[HSE06 hybrid DFT] MgCd4Se5 [I-4]: computed smallest direct gap = 1.884 eV
[PET-MAD-S 1.6 (machine-learned potential)] Zn4SSeTe2 [I-42m, #121]: elastic constant C44 = 36.25 GPa, Poisson's ratio (Hill average) = 0.288, longitudinal speed of sound in a polycrystal = 4.159 km/s, transverse speed of sound in a polycrystal = 2.269 km/s, elastic Debye temperature = 258.8 K
[HSE06 hybrid DFT] wolframite-type GaTaO4 [P2/c], -1% uniaxial strain along [100]: computed band gap = 5.14 eV [measured: unstrained GaTaO4 (P2/c): band gap = 4.61 eV (powder, diffuse reflectance)]
[optB86b-vdW] PdTiP [P-62m, #189] (remark: doubtful: it includes the strain energy of another functional's geometry): energy of formation = -0.93 eV per atom
[HSE06 hybrid DFT] Bi2Zr2Sc4ON [I4/mmm, #139]: computed band gap = 0.00 eV
[rVV10] Sn2GeSSe5 [P3m1], +3.6% shear strain between [11-20] and [1-100]: energy relative to the unstrained cell = 2.734 meV/atom, shear stress = 0.911 GPa
[r2SCAN meta-GGA] In6BP4As3 [R3m] (remark: without LO-TO splitting): top optical phonon = 621 cm⁻¹
[vdW-DF2] ZnLaSi [I-4m2, #119]: energy of formation = -0.54 eV per atom
[HSE06 hybrid DFT] CuPdSc2 [P4/mmm, #123]: elastic constant C13 = 77.76 GPa, elastic constant C33 = 151.1 GPa, elastic constant C44 = 43.53 GPa, Poisson's ratio (Hill average) = 0.320, longitudinal speed of sound in a polycrystal = 5.081 km/s, transverse speed of sound in a polycrystal = 2.614 km/s
[r2SCAN meta-GGA] Ta3Nb2W [Cmmm]: volume = 17.6 Å³ per atom
[DFT-LDA] Al2SrS4 [I422, #97], under biaxial strain of +0.8% in the (110) plane: volume = 22.2 Å³ per atom
[r2SCAN meta-GGA] Sc6Sn2SiTe3 [C2/m], at 1.5 GPa: lattice constant a = 7.073 Å, lattice constant b = 12.23 Å, lattice constant c = 7.162 Å, density = 5.209 g/cm³, mean distance to the nearest neighbour = 2.809 Å, shortest distance from Sn to its first shell of neighbours = 2.863 Å
[r2SCAN meta-GGA] TaMgSb [P4/nmm, #129], cell parameters taken from MgHfSb: density of states within about 0.2 eV of the Fermi level = 0.667 states/eV per atom, Drude plasma energy (mean over directions) = 2.361 eV, Drude plasma energy (in the basal plane) = 2.689 eV, Drude plasma energy (along c) = 1.505 eV, resistivity times mean free path, ρλ (mean over directions) = 26.22 10⁻¹⁶ Ω m², resistivity times mean free path, ρλ (in the basal plane) = 20.44 10⁻¹⁶ Ω m²
[r2SCAN meta-GGA] Al4Au4Sc2YLa [C2/m, #12]: energy of formation = -0.84 eV per atom
[PET-OMat-S (machine-learned potential)] Zn2Cu2Ca3P4 [P-3m1, #164]: lowest optical phonon at the zone centre (negative if imaginary) = 60.92 cm⁻¹
[r2SCAN meta-GGA] Au4Rb5CsI2 [C2, #5]: mean electron mass = 0.47 electron masses
[RPA@r²SCAN] W2TaN3 [P4/mmm, #123] (remark: doubtful: it includes the strain energy of another functional's geometry): energy of formation = -0.51 eV per atom
[r2SCAN meta-GGA] K4SiCN4 [C2/m, #12]: mean electronic relative permittivity = 2.872, long-wavelength refractive index (mean over directions) = 1.695
[PET-OMat-S (machine-learned potential)] InPtRhTi [I-4m2, #119]: elastic constant C44 = 73.35 GPa, Poisson's ratio (Hill average) = 0.332, longitudinal speed of sound in a polycrystal = 4.647 km/s, transverse speed of sound in a polycrystal = 2.330 km/s, elastic Debye temperature = 307.3 K
[GGA-PBEsol] Ni5FeTe6 [R-3, #148]: volume = 17.5 Å³ per atom
[HSE06 hybrid DFT] Bi2O2S [P-3m1, #164], under biaxial strain of -2% in the (0001) plane: strain normal to the (0001) plane = 2.015 %
[r2SCAN meta-GGA] NiIrMnTa [Pmmm, #47], cell parameters taken from VMnIrNi: mean distance to the nearest neighbour = 2.590 Å, mean distance from the Ta site to its 12 nearest neighbours = 2.625 Å
[PET-OMat-S (machine-learned potential)] Nb2TaCN2 [Amm2, #38]: shear modulus (Hill average) = 197.2 GPa, Young's modulus (Hill average) = 486.7 GPa, Poisson's ratio (Hill average) = 0.234, longitudinal speed of sound in a polycrystal = 7.531 km/s, transverse speed of sound in a polycrystal = 4.439 km/s, elastic Debye temperature = 653.6 K
[HSE06@PBE] Al2GaP3 [Imm2, #44]: computed smallest direct gap = 2.634 eV
[rVV10+SOC] VTe2 [P63mc, #186]: density of states within about 0.2 eV of the Fermi level = 0.899 states/eV per atom, largest spin moment on one atom = 1.308 μB, largest orbital moment on one atom, in size = 0.041 μB
[HISS] ZnSc2GeN4 [I-4, #82], under biaxial strain of +1.6% in the (110) plane: computed band gap = 4.46 eV
[HSE06 hybrid DFT] AlGa3N4 [Pmm2]: lowest optical phonon at the zone centre (negative if imaginary) = 154.0 cm⁻¹
[HSE06 hybrid DFT] PNO [I212121, #24]: computed band gap = 6.79 eV
[GGA-PBEsol] Nb2CaO6 [C2/m, #12], (001) plane strained biaxially by +1%, remaining dimensions unchanged: computed band gap = 3.65 eV
[HSE06 hybrid DFT] ScNiSn [F-43m]: volume = 19.2 Å³ per atom [measured: ScNiSn (Pnma): volume = 18.03 Å³/atom (diffraction)]
[MACE-MPA-0 (machine-learned potential)] Ba2RuSnO6 [P4/mmm]: shear modulus (Hill average) = 74.05 GPa, Young's modulus (Hill average) = 189.2 GPa, elastic constant C11 = 231.5 GPa, elastic constant C12 = 99.18 GPa, elastic constant C13 = 95.97 GPa, elastic constant C33 = 231.4 GPa
[r²SCAN+D3(BJ)] SnSTe [P63mc], +2% uniaxial strain along [1-100]: lattice constant a = 3.947 Å, lattice constant c = 12.32 Å, density = 5.643 g/cm³, mean distance to the nearest neighbour = 2.725 Å, shortest distance from Te to its first shell of neighbours = 2.888 Å, longest distance from Te to its first shell of neighbours = 2.889 Å